DFT results

SevenNet-0 (machine-learned potential) gives Nb5Ta4 (P-3m1) a lowest optical phonon at the zone centre (negative if imaginary) of 52.59 cm⁻¹.
r2SCAN predicts that TaYGe (I4/mmm) has a density of 8.981 g/cm³, a mean distance to the nearest neighbour of 2.849 Å, a lattice constant a of 4.016 Å, a lattice constant c of 15.70 Å and a mean distance from the Ta site to its 8 nearest neighbours of 2.820 Å.
PET-MAD-S 1.6 (machine-learned potential) predicts that SnCdPb3Te5 (R3m) (R3m order with 21% unlike pairs) has a formation energy of -0.45 eV/atom.
HSE06 gives Be2Mg3Se4Te (R3m) a calculated band gap of 2.04 eV.
HISS gives InAg6Ba2 (P-3m1) a density of states within about 0.2 eV of the Fermi level of 0.400 states/eV per atom.
PBEsol gives Cu2FeGeSe4 (Pmn21) (remark: not the ground state) a net magnetic moment of 0.47 μB/atom.
WC predicts that NiPdCoFe (P2/m) (-0.5% biaxial strain in the (001) plane) has a density of states within about 0.2 eV of the Fermi level of 0.896 states/eV per atom, a mean Fermi velocity of 3.282 10⁵ m/s, a spin polarisation near the Fermi level of -67.78 %, a largest spin moment on one atom of 2.890 μB, an energy relative to the unstrained cell of 0.828 meV/atom and a mean in-plane stress, positive in tension of -2.450 GPa.
WC predicts that Ge2Sn4Se5Te (P3m1) (remark: doubtful: it includes the strain energy of another functional's geometry) has a formation energy of -0.39 eV/atom.
r²SCAN+rVV10+SOC predicts that Pb4SSe2Te (R3m) (remark: doubtful: the gap is so narrow that the bands may be crossed or inverted) has a calculated band gap of 0.14 eV.
LDA gives MgPb2Se3 (Immm) (+2% biaxial strain in the (001) plane) a hole mass (harmonic mean over directions) of 0.181 m_e, an energy relative to the unstrained cell of 6.561 meV/atom and a mean in-plane stress, positive in tension of 2.068 GPa.
BEEF-vdW gives Ag4Au5Zn (P2/m) (remark: doubtful: it includes the strain energy of another functional's geometry) a formation energy of -0.06 eV/atom.
HSE06 predicts that a nanosheet of NbSe2Cl2 (-1% uniaxial strain in its plane, at right angles to a shortest lattice vector) has a mean electron effective mass of 1.21 m_e.
MACE-MPA-0 (machine-learned potential) gives NiPtIr2 (P4/mmm) an elastic Debye temperature of 354.1 K.
PET-OMAD-S (machine-learned potential) predicts that Ti3TaNb2GeSi2 (Ima2) has a transverse speed of sound in a polycrystal of 3.213 km/s and an elastic Debye temperature of 426.3 K.
r2SCAN gives BaTi2O5 (Pnma) (-0.75% biaxial strain in the (100) plane) a hole mass (harmonic mean over directions) of 3.440 m_e, an energy relative to the unstrained cell of 1.063 meV/atom and a mean in-plane stress, positive in tension of -1.544 GPa.
LDA gives ZnCa3O (Pm-3m) (remark: without LO-TO splitting) a highest zone-center phonon frequency of 296 cm-1.
r2SCAN predicts that BiAu2LaS4 (P2/m) has a density of states within about 0.2 eV of the Fermi level of 0.051 states/eV per atom.
PBEsol+SOC predicts that FeTiAs (P-62m) has a density of states within about 0.2 eV of the Fermi level of 0.850 states/eV per atom.
PBEsol predicts that TaGaSrO5 (C2/c) (-1.5% uniaxial strain along [010]) has a calculated band gap of 3.60 eV.
revPBE0 gives Zn2PbCs2S4 (C2/m) (+1.6% biaxial strain in the (001) plane) a calculated smallest direct gap of 3.298 eV and a median energy of the optical transitions of 7.022 eV.
SevenNet-0 (machine-learned potential) gives CuNb8 (I4/mmm) an elastic constant C44 of 12.11 GPa, a Poisson's ratio (Hill average) of 0.454, a longitudinal speed of sound in a polycrystal of 4.662 km/s, a transverse speed of sound in a polycrystal of 1.357 km/s and an elastic Debye temperature of 176.6 K.
r2SCAN predicts that LiSr2AgP2 (P-6m2) has an elastic constant C13 of 26.45 GPa, an elastic constant C33 of 80.41 GPa, an elastic constant C44 of 36.23 GPa, a Poisson's ratio (Hill average) of 0.211, a longitudinal speed of sound in a polycrystal of 5.027 km/s and a transverse speed of sound in a polycrystal of 3.043 km/s.
HSE06 predicts that PdSrBr6 (R-3) (-1% uniaxial strain along [1-100]) has a calculated smallest direct gap of 1.927 eV.
PBEsol predicts that Rh7Ge (Pmm2) (on the lattice of Co7Ge) has a density of states within about 0.2 eV of the Fermi level of 0.844 states/eV per atom.
r²SCAN+rVV10 predicts that Ge2TeSe6 (C2/m) has a density of states within about 0.2 eV of the Fermi level of 0.143 states/eV per atom.
HSE06 predicts that Al4InP2As3 (I-4m2) has a lowest optical phonon at the zone centre (negative if imaginary) of 58.96 cm⁻¹.
HSE06 gives RbIBr2 (R-3m) (+2.4% uniaxial strain along [0001], other dimensions held) (remark: doubtful) a hole mass (harmonic mean over directions) of 2.290 m_e.
r2SCAN gives Zn2Mg5Se3Te4 (R3m) a calculated band gap of 1.97 eV.
As measured, unstrained NpCl3 (P63/m) has a volume of 25.36 Å³/atom (diffraction). AM05+U gives NpCl3 (P63/m) (+0.5% uniaxial strain along [0001]) a volume of 25.5 Å³/atom.
As measured, SiC (P63mc) has a formation enthalpy of -65.2 kJ/mol (6H, 298 K). PBEsol gives 6H-SiC (started as P63mc (form 2)) a formation energy of -0.27 eV/atom.
WC predicts that ZrMgS2 (P63/mmc) has a hole mass (harmonic mean over directions) of 0.400 m_e.
HSE06 predicts that Hf2MoSiC4 (P3m1) (P3m1 order with 40% unlike pairs) has a density of states within about 0.4 eV of the Fermi level of 0.198 states/eV per atom.